DFT results

| formula | space group | case | method | remark | result | experiment |
|---|---|---|---|---|---|---|
| RbBrF6 | R-3m | - | PBEsol | - | shear modulus (Hill average) 4.40 GPa; Young's modulus (Hill average) 11.87 GPa; elastic constant C11 23.41 GPa; elastic constant C12 9.94 GPa; elastic constant C13 6.46 GPa | - |
| BeZn2Te3 | Cmc2_1 | - | r2SCAN | - | formation energy -0.5 eV/atom | - |
| In4GaAlN6 | P3 | +4.5% shear strain between [11-20] and [1-100] | PBEsol | - | energy relative to the unstrained cell 5.937 meV/atom; shear stress 3.060 GPa | - |
| KGaOS | Pmm2 | - | LDA | without LO-TO splitting | highest zone-center phonon 472 cm-1 | - |
| C16H6N4O4 | P2_1 | at 3 GPa | MN15-L | - | calculated band gap 1.3 eV | - |
| Y2ScAlN4 | I-4m2 | - | vdW-DF2 | - | calculated band gap 0.6 eV | - |
| MnNi10 | C2/m | +1.2% uniaxial strain along [010] | r2SCAN | - | magnetic moment 0.9 μB/atom | - |
| Cu2NiSn | P4/mmm | - | MACE-MPA-0 (machine-learned potential) | - | volume 14 Å³/atom | Cu2NiSn (Fm-3m): volume = 13.26 Å³/atom (diffraction) |
| Sn4SiGe3 | R3m | -0.75% uniaxial strain along [0001] | optB88-vdW | - | calculated band gap 0.0 eV | - |
| Mn2CSb | P6_3/mmc | - | PET-OMat-S (machine-learned potential) | - | shear modulus (Hill average) 34.24 GPa; Young's modulus (Hill average) 93.21 GPa; elastic constant C11 192.7 GPa; elastic constant C12 93.98 GPa; elastic constant C13 66.87 GPa; elastic constant C33 171.7 GPa | - |
| Ag2ZnGeSe3Te | Amm2 | - | r2SCAN | - | density of states within about 0.4 eV of the Fermi level 0.240 states/eV per atom; energy relative to the Cm order 33.68 meV/atom | - |
| Hf2PdSi2 | C2/m | - | PBEsol | - | elastic Debye temperature 372.7 K | - |
| Hf3TaSn2 | P-3m1 | on the lattice of Ti3TaSn2 | WC | - | calculated band gap 0.0 eV | - |
| HfCo2P2 | I4/mmm | - | LDA (VWN) | - | magnetic moment 0.1 μB/atom | - |
| Mg4In3Ge | P4/mmm | - | PET-OMat-S (machine-learned potential) | - | lowest optical phonon at the zone centre (negative if imaginary) 24.48 cm⁻¹ | - |
| Ga5N4P | I-4m2 | +1% biaxial strain in the (001) plane | r2SCAN | - | strain normal to the (001) plane -1.173 % | - |
| V4Ru8Ga3Si | Pmmm | -3% uniaxial strain along [010], other dimensions held | PBEsol | - | density of states within about 0.4 eV of the Fermi level 0.532 states/eV per atom; energy relative to the unstrained cell 17.47 meV/atom; uniaxial stress, positive in tension -14.16 GPa | - |
| Si2C3 | Imma | +2.4% biaxial strain in the (010) plane, other dimensions held | r²SCAN+D3(BJ) | - | energy relative to the unstrained cell 23.99 meV/atom; mean in-plane stress, positive in tension 13.88 GPa | - |
| Al6NP4As | P3m1 | - | GFN1-xTB (tight binding) | - | bulk modulus 72 GPa | - |
| UPt | Cmcm | +3.6% biaxial strain in the (001) plane | WC | doubtful: a label or description may not fit the structure that was computed | largest spin moment on one atom 0.996 μB | - |
| C14H8Fe2N6O4S4 | P-1 | at 8 GPa | LDA | - | magnetic moment 0.1 μB/atom | - |
| Co2Ag3Al3 | P4/mmm | at 7.5 GPa | HSE06 | - | magnetic moment 0.3 μB/atom | - |
| VAg3 | I4/mmm | - | PBEsol+DMFT | not the ground state | largest lasting moment of a d shell in the paramagnet 3.430 μB; largest instantaneous moment of a d shell 3.584 μB | - |
| In4BP3As2 | Imm2 | - | PBEsol | - | reflectance at 589 nm 41.69 %; refractive index at 589 nm 4.266; extinction coefficient at 589 nm 1.238; refractive index at 193 nm 1.097; extinction coefficient at 193 nm 2.431 | - |